{"formula": "Ga2AlN3", "sg": "P3m1", "xc": "B3LYP", "calculated direct gap E_g,dir [eV]": 3.977, "experimental value": "Ga2AlN3 (alloy, P63mc): band gap = 4.09 eV (film, photoluminescence peak)"}